| compound | symmetry | system | theory | remark | result | measured |
|---|---|---|---|---|---|---|
| naquite (iron monosilicide) | - | - | PBEsol | - | volumetric mass density 6.53 g cm⁻³; energy above the lowest-energy combination of other phases -91 meV/atom | density 6.1 g/cm³ |
| Co₃Be₂Al | P3̄m1 | - | r²SCAN | - | E_form -0.25 eV per atom | - |
| Mg3Zn15Ge2F40 | P1 | - | HSE06 | - | mean atomic volume 12.0 A^3/atom | - |
| ZnSc₂Se₄ | Pnma | neutral vacancy on the Se sublattice, under selenium-rich conditions | r²SCAN | - | ΔEf 3.59 eV | - |
| Ti₆Ru₃ZnAl₂ | I4/mmm | (316) surface plane | r²SCAN | - | γ_surf 2.05 J m⁻² | - |
| HfSn2O4 | P42/mbc | - | r²SCAN | - | incompressibility 64 GPa | - |
| W₂Se₃S₄ | P1 | nonmagnetic calculation | r2SCAN+rVV10 | - | E_form -0.58 eV per atom | - |
| Mn₂As (dimanganese arsenide) | Pm | - | r²SCAN | the magnetic order is undecided | maximum local magnetic moment 4.04 μ_B; net magnetization 0.00 T; modulus of the electron spin polarization P(EF) 0.00 %; energy change from FM to the most stable non-FM ordering -93 meV per magnetic atom | Mn2As (P4/nmm): ordered moment 3.5 μB (for Mn, neutron powder diffraction) |
| GdCuO₃ | R3̄c | - | r2SCAN+U+rVV10 | - | magnetization M 0.00 Bohr magnetons per atom | - |
| KNaLa2V2O8 | P21/m | - | r²SCAN | the magnetic order is undecided | magnetization M 0.14 Bohr magnetons per atom | - |
| TlYS2 | R-3m | - | HSE06 | - | calculated Eg^dir 3.25 eV; calculated SOC-corrected band gap 1.92 eV | - |
| La₂NiP | Cmcm | - | LDA | - | magnetization M 0.00 Bohr magnetons per atom | - |
| TeSeO₄ | Pmc2₁ | (100) surface plane | r²SCAN | - | γ_surf 0.26 J m⁻² | - |
| La₃O₄(NO₃) | Cmmm | - | a learned potential, on slabs that it relaxed and DFT didn't | - | mean surface energy γ of the equilibrium morphology (slabs relaxed by ML force field, not by DFT) 0.47 J m⁻²; Wulff area fraction of the main facet family from slabs relaxed with a machine-learning potential but not with DFT 68 %; equilibrium morphology flatness from MLFF-optimised slabs without DFT re-optimisation 1.23; elongation of the Wulff polyhedron based on surface slabs relaxed by a machine-learned force field instead of DFT 1.43; Wulff shape sphericity (MLIP-relaxed slabs, no DFT relaxation) 0.82 | - |
| Ruddlesden-Popper Ca₃Ti₂O₇ | - | (100) surface plane | r²SCAN | - | IP 4.61 eV | - |
| Ir5Be3Si2 | I4/m | - | r²SCAN | - | shear modulus G 153 GPa; Young's modulus 390 GPa | - |
| Ba₃CaO₄ | R3̄m | - | HSE06 | - | E_form -2.59 eV per atom | - |
| KBa3Hf2NbO10 | Amm2 | - | HSE06 | - | calculated E_gap 2.53 eV | - |
| KCu2BS3 | Pnma | - | HSE06+D3 | - | magnetization M 0.00 Bohr magnetons per atom | - |
| YZrGe2 | Pmn21 | - | r²SCAN | - | average vacancy-set energy 1.87 eV | - |
| D03 TaW₃ | - | - | r2SCAN+rVV10 | - | mean atomic volume 16.2 A^3/atom | - |
| Zr₁₂Pb₅C₈ | P6₃/mmc | - | PBEsol | - | volumetric mass density 8.80 g cm⁻³; energy above the lowest-energy combination of other phases 20 meV/atom; N(EF) 0.29 per eV per atom | - |
| MgRh2Sn2 | P-3m1 | (0001) surface | RPBE | - | RPBE ΔE_ads(*H) -0.16 eV | - |
| half-Heusler HfPtSn | - | - | r2SCAN+rVV10 | - | E_form -1.09 eV per atom | - |